Computed values

Within LAK, NbMnSi [P-62m] is found to have a net spin moment of 0.94 μB/atom.
Within r2SCAN meta-GGA, Pd2Mn3O8 [#166] is found to have a net spin moment of 0.00 μB/atom.
Within WC, Pd2Ni3 [#71] (in the ferromagnetic phase) is found to have a net spin moment of 0.55 μB/atom.
Within DFT-LDA, MnS2 [#205] is found to have a net spin moment of 0.33 μB/atom.
Within WC, Fe4N [#221] is found to have a net spin moment of 1.48 μB/atom. In the lab, it shows a saturation moment per atom of 1.8 μB (γ', 0 K).
Fe2CO [#166] was studied in GGA-PBE, where its net spin moment equals 0.98 μB/atom.
MnRuSn4 [#97] was studied in r2SCAN meta-GGA, where its net spin moment equals 0.56 μB/atom.
Ca3Mn4Si4 [#217] was studied in GGA-PBE, where its net spin moment equals 0.68 μB/atom.
Within PW91, RhCo [Cmmm] is found to have a net spin moment of 1.16 μB/atom.
CrSBr [Pmmn] (spins alternating (110) planes) was studied in GGA-PBEsol, where its net spin moment equals 0.00 μB/atom. In the lab, CrSBr (orthorhombic layered van der Waals, Pmmn) shows a saturation moment per atom of 0.9167 μB (single crystal, in a saturating field, magnetization).
MnPdTe2 [P-3m1] (-1% uniaxial strain along [0001]) was studied in GGA-PBEsol, where its net spin moment equals 0.88 μB/atom.
MnCo7 [#123] (-1% (110) biaxial strain) was studied in GGA-PBE, where its net spin moment equals 1.91 μB/atom.
VSnS4 [#65] was studied in r2SCAN meta-GGA, where its net spin moment equals 0.18 μB/atom.
Fe5Co2PdNi2 [#123] was studied in GGA-PBE, where its net spin moment equals 1.88 μB/atom.
Within GGA-PBE, Mn3Ni4Ge4 [#71] is found to have a net spin moment of 0.91 μB/atom.
FeIr2NbO8 [#44] was studied in DFT-LDA, where its net spin moment equals 0.06 μB/atom.
Within r2SCAN meta-GGA, ZrMn9O15 [#8] is found to have a net spin moment of 1.48 μB/atom.
RhCu [#187] (-2% (0001) biaxial strain) was studied in revPBE (remark: doubtful), where its net spin moment equals 0.00 μB/atom.
Within DFT-LDA, VSnS2Se2 [#156] (+0.75% (0001) biaxial strain) is found to have a net spin moment of 0.17 μB/atom.
Within r2SCAN meta-GGA, CaCu3Mn4O12 [#204] is found to have a net spin moment of 0.75 μB/atom.
CuMnSeTe [#8] was studied in GGA-PBEsol, where its net spin moment equals 0.00 μB/atom.
Within GGA-PBE, SrNi2Sn2 [P4/nmm] is found to have a net spin moment of 0.00 μB/atom.
Ga2V2O7 [#227] was studied in PBE+U, where its net spin moment equals 0.00 μB/atom.
Within GGA-PBE, a 2D sheet of MnPTe3 is found to have a net spin moment of 0.30 μB/atom.
CoPd [#12] was studied in r2SCAN meta-GGA, where its net spin moment equals 1.17 μB/atom. When CoPd (Fm-3m) is measured, the saturation moment per atom is 1.16 μB (extrapolated to 0 K and infinite field, magnetic induction).
Within r2SCAN meta-GGA, a 2D sheet of VPt2Te6 is found to have a net spin moment of 0.20 μB/atom.
Within r2SCAN meta-GGA, Ba2RuTaO6 [#225] is found to have a net spin moment of 0.10 μB/atom.
Mn2PtZn [#123] was studied in GGA-PBE, where its net spin moment equals 0.00 μB/atom.
Fe4Co3Pd [#229] was studied in GGA-PBEsol, where its net spin moment equals 2.14 μB/atom.
NiPt [P-6m2] was studied in r2SCAN meta-GGA, where its net spin moment equals 0.58 μB/atom. In the lab, Ni0.5Pt0.5 (alloy, Fm-3m) shows a saturation moment per atom of 0.22 μB (average moment per atom).
Within GGA-PBEsol, B2 NiMn (-1.5% axial strain in the [111] direction) is found to have a net spin moment of 2.15 μB/atom.
Within DFT-LDA, Al2MnNi [P4/mmm] is found to have a net spin moment of 0.52 μB/atom. When Ni0.5Mn0.5Al (alloy, Pm-3m) is measured, the saturation moment per atom is 0.385 μB (4 K, vibrating sample magnetometry).